At the AM05 level, trigonal WMoN₂ in P3m1 (remark: without LO-TO splitting) shows a highest phonon wavenumber at q = 0 (without LO–TO splitting) of 755 cm^-1. According to revPBE, orthorhombic BaPbHf₂O₆ in Pmm2 (remark: doubtful: it includes the strain energy of another functional's geometry) has a formation enthalpy of -2.72 eV per atom. At the DFT-r2SCAN level, WHfO4 in Cmmm (remark: doubtful: it includes the strain energy of another functional's geometry) shows a formation enthalpy of -2.74 eV per atom. At the DFT-PBE level, Mo2Co3Ni3 in P4mm shows a V/N of 11.8 Å3/atom. At the MACE-MPA-0 (machine-learned potential) level, tetragonal La₂NiS₄ in I4/mmm (uniaxial [001] strain of -3%, laterally clamped) shows a strain energy per atom of 9.878 meV per atom and a uniaxial stress (tension positive) of -4.687 GPa. According to DFT-PBEsol, hexagonal LaNi₄Au in P-6m2 has a formation enthalpy of -0.28 eV per atom. According to DFT-PBE, orthorhombic ScTaO₄ in Cmmm (at the lattice parameters of YTaO₄) has a harmonic average of the effective mass of holes over crystal directions of 2.544 mₑ. At the rSCAN level, Mg2In2O5 in P63/mmc (remark: doubtful: it includes the strain energy of another functional's geometry) shows a formation enthalpy of -2.22 eV per atom. At the WC level, rhombohedral FePdNi₂ in R3m (ε_[0001] = -2%, uniaxial) shows a total magnetic moment per atom of 1.09 Bohr magnetons per atom. According to PET-OMat-S (machine-learned potential), L12 FePd₃ has a softest optical mode frequency at q = 0 (negative if unstable) of 129.1 cm^-1. At the DFT (LDA) level, hexagonal MoWS₄ in P-6m2 (under biaxial strain of +2% in the (0001) plane, other dimensions fixed) shows a strain energy per atom of 12.14 meV per atom and an avg. in-plane stress (+ = tension) of 5.798 GPa. According to PBE+D3(BJ), SnSi5C4Ge2 in P3m1 (+1.5% biaxial strain in the (10-10) plane) has a calculated Eg of 0.00 eV. At the SevenNet-0 (machine-learned potential) level, orthorhombic TiRuIr₂O₈ in Cmm2 (ε_[010] = +1.6%, uniaxial) shows a V/N of 11.0 Å3/atom. According to GLLB-SC, cubic PbTiO₃ in Pm-3m (at a pressure of 4 GPa) has a harmonic average of the effective mass of holes over crystal directions of 0.523 mₑ. At the DFT (LDA) level, orthorhombic CdZnGe₄O₁₀ in Amm2 (ε_biax = -1.6% in the (001) plane) (remark: doubtful) shows a harmonic average of the effective mass of holes over crystal directions of 1.281 mₑ. At the DFT-PBEsol level, a nanosheet of ZrSnN₂Cl₂ (biaxially strained in plane by -2%) shows an electron affinity χ of 5.54 eV. According to rSCAN, SnGe2SiO8 in Pm (-3% uniaxial strain along [010]) has a calculated lowest direct bandgap of 2.680 eV. According to DFT-PBEsol, CoNiSi4 in P4/mmm has a lattice parameter a of 3.768 Å, a c-axis length of 5.341 Å, a mass density of 5.036 g cm⁻³, a mean nearest-neighbor separation of 2.301 Å, a minimum distance from Co to its nearest neighbors of 2.297 Å and a longest Co–X distance (X = first-shell neighbor) of 2.297 Å. At the optB88-vdW level, YAl2Si2 in P-3m1 shows a V/N of 20.2 Å3/atom. In the lab, YAl2Si2 (P-3m1) shows a volume of 20.06 Å³/atom (diffraction). At the MACE-MPA-0 (machine-learned potential) level, cubic HfZrW₄ in F-43m (ε_biax = +1.5% in the (001) plane) shows a V/N of 18.9 Å3/atom. At the DFT-PBEsol level, tetragonal Cs₂ZrF₄Br₂ in P4/mmm (ε_[001] = +1%, uniaxial) shows a strain energy per atom of 0.186 meV per atom and a uniaxial stress (tension positive) of 0.168 GPa. At the DFT-PBEsol level, ilmenite-type ZnSnO3 in R-3 (+1.5% biaxial strain in the (0001) plane, other dimensions held) (remark: without LO-TO splitting) shows a highest phonon wavenumber at q = 0 (without LO–TO splitting) of 579 cm^-1. According to DFT-PBEsol, tetragonal ZnO in P4₂/mnm has a G_VRH of 35.64 GPa, a Young's modulus (Voigt–Reuss–Hill average) of 98.24 GPa, an elastic stiffness coefficient c11 of 151.4 GPa, an elastic stiffness coefficient c12 of 109.3 GPa and an elastic stiffness coefficient c13 of 123.1 GPa. In experiments on ZnO (P63mc), the Young's modulus is 123 GPa (298 K, isotropic average from single-crystal elastic constants). In experiments on ZnO (hexagonal, P63mc), the shear modulus is 45 GPa (polycrystal, 293 K). At the DFT (LDA) level, orthorhombic InB₂P₃ in Fmm2 shows a V/N of 17.7 Å3/atom.